1. rutile-type ruthenia: DFT (LDA) atomic volume 10.1 Å3/atom; vs experiment: volume = 10.46 Å³/atom (diffraction)